tetragonal Zr₄RuRh(1 0 1) surface in P4/mmm, 12.5 Å film by HSE06 → computed bandgap 0.00 eV
orthorhombic CrIrCo₂(0 0 1) surface in Cmcm, 6.0 Å film by r2SCAN (remark: doubtful) → near-Fermi-level density of states (DOS, window half-width ≈ 0.2 eV) 1.065 states/eV per atom, spin polarization near the Fermi level -11.16 %, maximum site-projected spin moment 2.479 Bohr magnetons
monoclinic Hf₄NbC₅ in C2/m, neutral hafnium vacancy (V(Hf)) (site 1 of 2), 30-atom cell, from the pure elements by PBEsol (remark: doubtful: it relaxed to a cell whose proportions differ from the given one's by over 8%) → energy of formation 9.61 eV
monoclinic Cu₄SnSiSe₂Te₄ in Cm by PET-OMAD-S (machine-learned potential) → transverse sound velocity vt of the polycrystalline aggregate 1.843 km/s, ΘD (elastic) 210.9 K
orthorhombic V₃Fe₄Ga in Pmmm by r2SCAN (remark: doubtful) → near-Fermi-level density of states (DOS, window half-width ≈ 0.4 eV) 0.876 states/eV per atom, spin polarization near the Fermi level -2.49 %, G_Hill 77.99 GPa, E_VRH 193.8 GPa, maximum site-projected spin moment 2.508 Bohr magnetons, Poisson's ratio νH in the Hill approximation 0.242
GaAlSb2 in C222, neutral Ga interstitial, 24-atom cell by r2SCAN → maximum host-atom displacement 0.109 angstrom
hexagonal Sr₂Mg₆Sn₃(10-10) surface in P-62m, 7.5 Å film by vdW-DF2 → work function φ 3.71 eV
monoclinic WMo₄S₈Se₂ in Cm, substitutional bromine impurity at the sulfur site (Br(S)) (site 4 of 8), 1 in 24 by rVV10 (remark: doubtful: it relaxed to a cell whose proportions differ from the given one's by over 8%) → energy of substitution 1.43 eV
hexagonal Ti₄InBiN₂ in P-6m2 by PBEsol → bulk modulus B 140 GPa
monoclinic Ga₂AlN₂As in Pm, neutral arsenic self-interstitial (Asᵢ), 24-atom cell by r2SCAN → near-Fermi-level density of states (DOS, window half-width ≈ 0.4 eV) 0.112 states/eV per atom
tetragonal MgAgCu₂(1 0 0) surface in I4/mmm, 5.8 Å film by PBEsol → specific surface energy 1.24 J m-2
monoclinic Hf₂Ti₂Se₇Te in Pm, sheet, 2 layers by rVV10 → energy of cleavage 0.42 J m-2
monoclinic Fe₄ZnGa in C2/m by BEEF-vdW (remark: doubtful: it includes the strain energy of another functional's geometry) → E_f -0.06 eV per atom
monoclinic Ru₅Rh(1 0 0) surface in C2/m, 14.1 Å film by HSE06 → computed bandgap 0.00 eV
Sc3RhGaAl2Ge2 in Amm2 by HSE06 → computed bandgap 0.00 eV
tetragonal SrCr₂As₂ in I4/mmm, neutral strontium vacancy (V(Sr)), 25-atom cell, from the pure elements by PBEsol (remark: not the ground state) → energy of formation 2.81 eV
monoclinic KLaGeS₄ in P2₁ by PBEsol0 → computed largest Eg near the Fermi energy 4.147 eV, computed HOMO-LUMO gap 4.147 eV; vs measured: band gap = 3.34 eV
monoclinic sodium nickel oxide (NaNiO₂) in P2₁/c, (0 1 0) surface, 6.0 Å film by r²SCAN+rVV10 → ionisation energy 4.33 eV
TeAsCl, neutral arsenic antisite on the tellurium site (As(Te)) in a sheet, 36-atom cell by r2SCAN (remark: doubtful) → work function φ 6.97 eV
rhombohedral CuAlF₆(11-20) surface in R-3, 7.3 Å film by HSE06 → computed bandgap 1.75 eV
BaPbZr2O6 in Fm-3m by r2SCAN → cell volume per atom 14.6 Å^3/atom
tetragonal SrIrCoSi₂ in I-4m2, substitutional manganese impurity at the cobalt site (Mn(Co)), 1 in 5 by r2SCAN → energy of substitution 0.21 eV
rhombohedral Cd₇Se₆Te in R3m, substitutional bismuth impurity at the cadmium site (Bi(Cd)) (site 5 of 7), 1 in 21 by BEEF-vdW (remark: doubtful: it includes the strain energy of another functional's geometry) → energy of substitution 1.71 eV
Ti4TaRu3Al2 in P4mm, (110) surface, 6.4 Å film by r2SCAN → near-Fermi-level density of states (DOS, window half-width ≈ 0.2 eV) 0.637 states/eV per atom
hexagonal CaPtP(11-20) surface in P-6m2, 16.1 Å film by vdW-DF (remark: doubtful: it includes the strain energy of another functional's geometry) → specific surface energy 1.15 J m-2
cubic PtSbTe(0 0 1) surface in P2₁3, 13.1 Å film by rev-vdW-DF2 → work function φ 4.74 eV
BaZn2Bi2 in P-3m1, (10-11) surface, 3.6 Å film by HSE06 → EA 3.53 eV
triclinic HgZnC₄N₄S₄ in P1, neutral carbon antisite on the nitrogen site (C(N)), 28-atom cell by mTASK → total spin magnetic moment of the cell 0.998 Bohr magnetons, maximum site-projected spin moment 0.313 Bohr magnetons
trigonal Zr₆AuBi₂ in P31m, substitutional hafnium impurity at the zirconium site (Hf(Zr)) (11-fold site), 1 in 18 by r2SCAN → unit cell dimension a 7.906 angstrom, c lattice constant 3.831 angstrom, doped-site bond distance d_avg, averaged over the 11 nearest neighbours 3.238 angstrom, lattice volume change on a per-atom basis -0.203 %
tetragonal V₅RuFe₄ in P4/mmm by MACE-MPA-0 (machine-learned potential) → G_Hill 42.88 GPa, E_VRH 119.2 GPa, C11 203.6 GPa, C12 179.8 GPa, C13 160.7 GPa, C33 213.2 GPa
tetragonal Nb₃MoRu₂(1 1 0) surface in P4/mmm, 4.5 Å film by HLE17 → computed bandgap 0.00 eV
tetragonal Rb₂NiF₄ in I4/mmm, substitutional iron impurity at the nickel site (Fe(Ni)), 1 in 4 by r2SCAN → unit cell dimension a 4.113 angstrom, c lattice constant 13.64 angstrom, doped-site bond distance d_avg, averaged over the 6 nearest neighbours 2.066 angstrom, lattice volume change on a per-atom basis 1.450 %